Computed values

When orthorhombic Mg₄V₂O₇ (Cmce) is calculated with PBE+U, the a-axis lattice constant is 11.70 Å, the b-axis lattice constant is 5.744 Å and the length of lattice vector c is 8.285 Å.
We ran EAM (force field) on orthorhombic PdCo₃ (Cmmm) and found that its lowest zone-center optical phonon frequency (negative if imaginary) is 94.82 1/cm.
When cubic EuTe (europium(II) telluride) (Fm3̄m) (+2% uniaxial strain along [111], other dimensions held) is calculated with DFT-PBEsol, the mean nearest-neighbour distance is 3.208 Å, the distance from europium to the closest atom in its first coordination shell is 3.208 Å and the longest Eu bond length in the first coordination shell is 3.208 Å.
We ran SevenNet-0 (machine-learned potential) on Sr2TiPbO6 (P4/mmm) and found that its G_VRH is 74.96 GPa, its Hill Young's modulus EH is 188.7 GPa, its C11 is 249.0 GPa, its C12 is 67.99 GPa, its C13 is 70.30 GPa and its C33 is 257.1 GPa.
When tetragonal ordered InP₀.₅As₀.₅ (P4̄m2) (+2% biaxial strain in the (100) plane, other dimensions held) is calculated with PET-OMat-S (machine-learned potential), the strain energy per atom is 8.525 meV/atom and the average in-plane normal stress (+ tensile, − compressive) is 2.317 GPa.
We ran SevenNet-l3i5 (machine-learned potential) on hexagonal ordered Ge₁.₅Si₀.₅C (P6₃/mmc) and found that its C44 is 8.44 GPa.
When monoclinic Rb₂PbGeO₄ (C2) (on the lattice of Cs2PbGeO4) is calculated with DFT-r2SCAN (remark: doubtful), the harmonic mean of the directional hole effective masses is 5.804 m₀.
As measured, unstrained Ge (Fd-3m) has a volume of 22.64 Å³/atom (298 K, diffraction). We ran DFT-PBEsol on 2H-germanium (-1.5% uniaxial strain along [11-20]) and found that its average volume per atom is 22.6 Å^3/atom.
When monoclinic ordered Sn₀.₅Si₀.₅O₂ (P2) (-3% uniaxial strain along [010]) is calculated with DFT-PBEsol, the average volume per atom is 13.7 Å^3/atom.
We ran DFT-PBEsol on Ta3MoO6 (R3) (+1% uniaxial strain along [0001]) and found that its a-axis lattice constant is 4.808 Å, its length of lattice vector c is 16.74 Å, its D_calc is 10.93 g/cm^3, its mean nearest-neighbour distance is 2.093 Å, its distance from molybdenum to the closest atom in its first coordination shell is 2.118 Å and its longest Mo bond length in the first coordination shell is 2.149 Å.
When monoclinic ordered Mg₀.₂₅Zn₀.₇₅O (Pm) (at 6 GPa) is calculated with MACE-MPA-0 (machine-learned potential), the average volume per atom is 11.8 Å^3/atom.
We ran LDA (VWN) on tetragonal Mn₂IrPd (P4/mmm) and found that its highest spin magnetic moment among all atomic sites is 3.081 μB.
When monoclinic K₄ZnHgCl₈ (Pm) is calculated with r²SCAN+rVV10, the effective mass of electrons is 0.85 m₀.
We ran PET-OMat-S+D3(BJ) (machine-learned potential) on α-Zr₂N₂S (+2.4% biaxial strain in the (11-20) plane) and found that its lowest zone-center optical phonon frequency (negative if imaginary) is 149.8 1/cm.
We ran DFT-PBEsol on MgZnSe2 (R-3m) (-1% uniaxial strain along [0001]) and found that its lowest zone-center optical phonon frequency (negative if imaginary) is 68.21 1/cm.
When rhombohedral HfNb₃WC₅ (R3m) (+0.5% biaxial strain in the (0001) plane) is calculated with MACE-MPA-0 (machine-learned potential), the average volume per atom is 11.5 Å^3/atom.